First-principles data

Formula  Symmetry  System  Method  Remark  Result  lab value
CdRuF6  R-3, #148  -  LDA  -  volume 12.1 Å^3/atom  -
Pb5SnS5Se  P3m1  +3.6% biaxial strain in the (0001) plane, other dimensions held  PBEsol  -  strain-induced change in total energy 24.89 meV/atom; average of the two in-plane principal stresses (tension taken as positive) 3.974 GPa  -
CoGaS  Pmn21, #31  -  HSE06  doubtful  calculated smallest valence-to-conduction band gap at the same k-point 0.488 eV  -
ScPt2In  P4/mmm, #123  -  r2SCAN  -  density of states within about 0.2 eV of the Fermi energy 0.406 states/eV per atom; mean magnitude of the group velocity on the Fermi surface 6.058 10⁵ m/s; G_VRH 49.61 GPa; Young's modulus E in the Hill approximation 134.5 GPa; C11 191.6 GPa; C12 150.2 GPa  -
Cs2Sb2STe3  P1, #1  -  AK13  -  average ε_∞ 5.003; polarization-averaged long-wavelength refractive index 2.237  -
In2Ga5As7  I-4m2, #119  -  PET-OMAD-S (machine-learned potential)  -  G_VRH 31.35 GPa; Young's modulus E in the Hill approximation 80.13 GPa; C11 108.5 GPa; C12 25.19 GPa; C13 46.48 GPa; C33 88.52 GPa  -
Ru3Zn2Ge  P2/m, #10  -  r2SCAN  -  density of states within about 0.4 eV of the Fermi energy 0.983 states/eV per atom; highest zone-center phonon frequency of the computed cell 276.6 cm^-1  -
MgGa2  P6/mmm, #191  -  PET-OMat-S (machine-learned potential)  -  volume 19.0 Å^3/atom  MgGa2 (P63/mmc): volume = 19.01 Å³/atom (diffraction)
ordered TiZn0.75Hg0.25  I4/mmm, #139  -  HSE06  -  density of states within about 0.2 eV of the Fermi energy 0.354 states/eV per atom; degree of spin polarisation around E_F 7.21 %; maximum atom-resolved spin moment 0.894 Bohr magnetons  -
Zr2Fe2Al  Immm  +3% uniaxial strain along [100], other dimensions held  r2SCAN  -  density of states within about 0.2 eV of the Fermi energy 0.643 states/eV per atom; strain-induced change in total energy 9.505 meV/atom; applied uniaxial stress (σ > 0 for tension) 6.226 GPa  -
antifluorite Mg2C  -  (001) plane strained biaxially by -1.5%  HSE06  -  calculated energy band gap 1.36 eV  -
Ga2NP  R3m, #160  +2% [1-100] uniaxial strain, lateral dimensions fixed  optB88-vdW  -  density of states within about 0.2 eV of the Fermi energy 0.077 states/eV per atom  -
Zn2Cd3S3Te2  R3m, #160  -  HSE06  -  calculated smallest valence-to-conduction band gap at the same k-point 0.734 eV; orientationally averaged effective hole mass (harmonic average) 0.340 m_e  -
rhombohedral Bi2Se3  R-3m  -  r2SCAN  -  calculated energy band gap 0.61 eV  band gap = 0.27 eV (tetradymite, 298 K)
layered hexagonal MgMoN2  -  +1% [0001] uniaxial strain  PBEsol  without LO-TO splitting  maximum zone-center phonon frequency (no LO-TO splitting) 773 cm^-1  -
TiSn3SSe7  P3m1  -  HSE06+D3(BJ)  -  calculated energy band gap 0.69 eV  -
CdSnO3  Cmcm, #63  -  r2SCAN  -  lowest zone-center optical phonon frequency (negative if imaginary) 74.13 cm^-1  -
Rh2O3(II)-type Ga2O3  -  -  r2SCAN  -  volume 9.4 Å^3/atom  Ga2O3 (C2/m): volume = 10.44 Å³/atom (273 K, diffraction)
Hg2Pb2AsP2Sb  C2, #5  -  PET-MAD-S 1.6 (machine-learned potential)  -  G_VRH 15.65 GPa; Young's modulus E in the Hill approximation 42.30 GPa; Voigt-Reuss-Hill Poisson ratio ν_VRH 0.352; polycrystalline longitudinal sound velocity 3.026 km/s; polycrystalline transverse sound velocity 1.447 km/s; elastic Debye temperature θ_D 156.2 K  -
RbY2InS4  P-6m2, #187  -  HSE06  -  heat of formation -1.83 eV/atom  -
MgSbO2F  P21/m, #11  -2% [001] uniaxial strain  r2SCANh  -  calculated smallest valence-to-conduction band gap at the same k-point 4.904 eV  -
V2Mn3Al  Cmmm, #65  -  PBEsol  doubtful  density of states within about 0.2 eV of the Fermi energy 0.613 states/eV per atom; degree of spin polarisation around E_F -72.62 %; G_VRH 118.0 GPa; Young's modulus E in the Hill approximation 299.6 GPa; maximum atom-resolved spin moment 1.014 Bohr magnetons; Voigt-Reuss-Hill Poisson ratio ν_VRH 0.270  -
CsTlPb2Cl6  R3, #146  -  HSE06  -  volume 35.7 Å^3/atom  -
Cu2ZnSiS2Se2  Fmm2  -1% biaxial strain in the (001) plane  MACE-MPA-0 (machine-learned potential)  -  volume 20.0 Å^3/atom  -